Calculated properties

When Cu₂SnWO₆ (space group R3̄) is calculated with r²SCAN (remark: doubtful), the harmonic average of the effective mass of holes over crystal directions is 4.126 m0.
When a sheet of Mo2S3Se is calculated with r²SCAN (remark: doubtful), the ionization energy is 5.74 eV.
When Pb2ZrSnO6 (space group P4/mmm) is calculated with GGA-PBE (remark: doubtful), the harmonic average of the effective mass of holes over crystal directions is 1.701 m0.
We ran GGA-PBE on GaAlAs₂ (space group Cm) and found that its theoretical density is 4.337 g/cm3, its mean nearest-neighbour (NN) spacing is 2.480 angstrom, its lattice constant a is 21.01 angstrom, its unit cell dimension b is 4.050 angstrom, its unit-cell edge length c is 6.658 angstrom and its angle between the a and c axes of the conventional cell is 90.00 degrees.
When ReCl6 (space group R-3) (-2% uniaxial strain along [0001]) is calculated with rev-vdW-DF2, the magnetic moment is 0.14 μB per atom.
We ran GGA-PBE on a 2D sheet of ZrPb₃S₈ (cell parameters taken from ZrSn₃S₈) and found that its mean nearest-neighbour (NN) spacing is 2.625 angstrom, its thickness between the outermost atoms is 3.259 angstrom and its average of the 6 shortest interatomic distances from the Pb site is 2.672 angstrom.
When Pt3Zn5 (space group Pmm2) is calculated with GGA-PBE, the density of states within about 0.2 eV of the Fermi energy is 0.329 states/eV per atom.
When Pt4SSe7 (space group P3m1) is calculated with GGA-PBEsol (remark: doubtful: it includes the strain energy of another functional's geometry), the ΔHf is -0.40 eV per atom.
We ran GGA-PBEsol on NbMoRuCo (space group Pmmm) and found that its lattice constant a is 3.696 angstrom, its unit cell dimension b is 3.857 angstrom, its unit-cell edge length c is 3.918 angstrom, its theoretical density is 10.37 g/cm3, its mean nearest-neighbour (NN) spacing is 2.671 angstrom and its smallest first-neighbour distance of cobalt is 2.671 angstrom.
We ran GGA-PBEsol on NbWO₄ (space group I4̄m2) and found that its ΔHf is -2.24 eV per atom.
When Nb4TaN5 (space group R-3m) is calculated with PET-OMat-S (machine-learned potential), the C44 is 148.3 GPa.
When rhombohedral antimony (space group R3̄m) (ε_biax = -1% in the (0001) plane) is calculated with SevenNet-0 (machine-learned potential), the E_strain is 1.187 meV atom⁻¹ and the average in-plane stress (tensile positive) is -0.611 GPa.
We ran SevenNet-l3i5 (machine-learned potential) on PbHfO3 (space group Imma) and found that its ΔHf is -2.57 eV per atom.
When HfTiO4 (space group C2/m) (+1.2% biaxial strain in the (001) plane) is calculated with GGA-PBEsol, the average in-plane stress (tensile positive) is 3.484 GPa.
When MoFeIr₂B₂ (space group Pmn2₁) (ε_biax = +1% in the (010) plane) is calculated with GGA-PBEsol, the cell volume per atom is 11.3 Å^3/atom.
When Cu₂HgSnO₄ (space group I4̄2m) is calculated with MACE-MPA-0 (machine-learned potential) (remark: doubtful: it relaxed to a cell whose proportions differ from the given one's by over 8%), the cell volume per atom is 14.2 Å^3/atom.
We ran revTPSS on AlBNP (space group P3m1) and found that its density of states within about 0.2 eV of the Fermi energy is 0.124 states/eV per atom.
When Cu2O (space group Pn-3m) is calculated with PBE+U, the calculated minimum direct band gap is 0.793 eV. When it is measured, the band gap is 2.17 eV (cuprite, single crystal, 1.2 K, optical absorption).
When a 2D sheet of MoSeTe is calculated with r²SCAN, the average in-plane Young's modulus Y2D is 95.42 N/m.
When InBN₂ (space group Amm2) is calculated with rev-vdW-DF2, the ΔHf is -0.06 eV per atom.
We ran GFN1-xTB (tight binding) on TiO₂ (titanium dioxide) (space group P3₁21) and found that its C33 is 88.84 GPa, its C44 is 6.39 GPa, its ν (Hill average) is 0.406, its aggregate compressional wave velocity VP is 5.352 km s⁻¹, its polycrystalline transverse sound velocity is 2.130 km s⁻¹ and its Debye characteristic temperature from elastic data is 279.3 K. In experiments on TiO2 (P42/mnm), the longitudinal speed of sound is 9.26 km/s (Voigt-Reuss-Hill average of measured elastic constants). In experiments on TiO2 (phase not stated), the Poisson's ratio is 0.28 (polycrystal, 298 K), the transverse speed of sound is 5.13 km/s (298 K) and the Debye temperature is 760 K (limit as T approaches 0 K).
We ran PET-OMAD-S (machine-learned potential) on a 2D sheet of BiSbTe₃ (biaxial in-plane strain ε = +3.2%) and found that its E_strain is 11.48 meV atom⁻¹ and its mean normal membrane stress (tension positive) is 1.724 N/m.
When Hf₃GeO₈ (space group P4̄m2) is calculated with revPBE, the calculated minimum direct band gap is 1.179 eV.
We ran PBE+D3(BJ) on rock-salt sodium chloride (space group Fm3̄m) and found that its cell volume per atom is 21.8 Å^3/atom. In experiments on it, the volume is 21.99 Å³/atom (293 K, diffraction).
When ZrP2 (space group Pnma) is calculated with MACE-MPA-0 (machine-learned potential), the cell volume per atom is 16.2 Å^3/atom. Measurements on ZrP2 (Pnma) find a volume of 16.69 Å³/atom (diffraction).
We ran GGA-PBEsol on α-quartz beryllium fluoride (space group P3₁21) (ε_biax = +1.5% in the (0001) plane) and found that its out-of-plane strain normal to (0001) is -0.233 %.
We ran PET-OMat-S (machine-learned potential) on V2Se8I (space group I422) and found that its modulus of rigidity (Hill average) is 5.59 GPa, its VRH Young's modulus is 14.65 GPa, its C11 is 16.58 GPa, its C12 is 8.86 GPa, its C13 is 4.23 GPa and its C33 is 60.03 GPa.
When Ni3Si (space group Pm-3m) is calculated with GGA-PBEsol, the mean carrier speed at the Fermi energy is 1.660 10⁵ m/s, the modulus of rigidity (Hill average) is 117.9 GPa, the VRH Young's modulus is 303.8 GPa, the C11 is 351.7 GPa, the C12 is 182.3 GPa and the C44 is 147.2 GPa. In experiments on Ni3Si (Pm-3m), the Young's modulus is 139.3 GPa.
When WO₃ (tungsten trioxide) (space group Pm3̄m) ([001] axis strained uniaxially by -0.8%) is calculated with SevenNet-l3i5 (machine-learned potential), the E_strain is 1.724 meV atom⁻¹ and the uniaxial stress (+ tensile, − compressive) is -4.850 GPa.
We ran optB88-vdW on GaAl₇As₄Sb₄ (space group Cm) (ε_biax = +3% in the (100) plane) and found that its harmonic average of the effective mass of holes over crystal directions is 0.153 m0.
We ran GGA-PBE on a 2D sheet of InBiSb₄Se₆Te₃ (biaxial in-plane strain ε = +2.4%) and found that its electron effective mass is 0.26 m0.
When Li₂ClBr (space group Amm2) is calculated with HSE06@PBE, the calculated electronic band gap is 5.37 eV.